Task: estimate the r²SCAN result for Be4FeTi in P-3m1, No. 164.
Answer: largest atomic magnetic moment 2.35 μ_B, net magnetization 0.16 T, magnitude of the spin polarisation P at the Fermi energy 10 % and energy change from FM to the most stable non-FM ordering -36 meV per magnetic atom

Task: estimate the r²SCAN result for CuLa2O4 in Cmce, No. 64.
Answer: largest atomic magnetic moment 0.50 μ_B, net magnetization 0.00 T and energy change from FM to the most stable non-FM ordering -95 meV per magnetic atom
In the lab, it shows an ordered moment of 0.6 μB (for Cu, at a low temperature, by neutron diffraction, on a single crystal).

Task: estimate the r2SCAN+U result for MgMn2Cr2O8 in Imm2.
Answer: largest atomic magnetic moment 2.70 μ_B, net magnetization 0.00 T and energy change from FM to the most stable non-FM ordering -2 meV per magnetic atom

Task: estimate the r²SCAN result for FeMn3Ta2 in P6_3/mmc, No. 194.
Answer: largest atomic magnetic moment 2.25 μ_B, net magnetization 0.00 T, magnitude of the spin polarisation P at the Fermi energy 0.0 % and energy change from FM to the most stable non-FM ordering -56.4 meV per magnetic atom

Task: estimate the r²SCAN result for NiAs-type CoAs.
Answer: largest atomic magnetic moment 0.51 μ_B, net magnetization 0.00 T, magnitude of the spin polarisation P at the Fermi energy 0.0 % and energy change from FM to the most stable non-FM ordering -5 meV per magnetic atom

Q: What does r²SCAN give for OsNaK2O6 in Fmm2, No. 42?
A: The largest atomic magnetic moment is 0.79 μ_B, the net magnetization is 0.00 T and the energy change from FM to the most stable non-FM ordering is -1.1 meV per magnetic atom.

Q: What does r2SCAN+U give for Mo2FeRbO8 in P-3, No. 147?
A: The largest atomic magnetic moment is 4.05 μ_B, the net magnetization is 0.00 T and the energy change from FM to the most stable non-FM ordering is -2 meV per magnetic atom.
In the lab, it shows an ordered moment of 3.9 μB (for Fe, 2 K, neutron diffraction).

Task: estimate the r2SCAN+rVV10 result for Cm3BO6 in Cmc2_1, No. 36.
Answer: largest atomic magnetic moment 6.29 μ_B, net magnetization 0.00 T and energy change from FM to the most stable non-FM ordering -27 meV per magnetic atom

Task: estimate the r²SCAN result for alpha-MnTe in P63/mmc.
Answer: largest atomic magnetic moment 4.38 μ_B, net magnetization 0.00 T and energy change from FM to the most stable non-FM ordering -151 meV per magnetic atom
Measurements on it find an ordered moment of 5 μB (NiAs type, for Mn).

Q: What does r2SCAN+U+rVV10 give for VTiCl4 in P2/m, No. 10?
A: The largest atomic magnetic moment is 2.49 μ_B, the net magnetization is 0.00 T and the energy change from FM to the most stable non-FM ordering is -3 meV per magnetic atom.

Task: estimate the r²SCAN result for Li3Ca2Ni3N3 in P-62m (remark: the magnetic order is undecided).
Answer: largest atomic magnetic moment 0.44 μ_B, net magnetization 0.11 T, magnitude of the spin polarisation P at the Fermi energy 4 % and energy change from FM to the most stable non-FM ordering 0.0 meV per magnetic atom

Q: What does r²SCAN give for AgNaF3 in Pnma, No. 62?
A: The largest atomic magnetic moment is 0.52 μ_B, the net magnetization is 0.00 T and the energy change from FM to the most stable non-FM ordering is -41 meV per magnetic atom.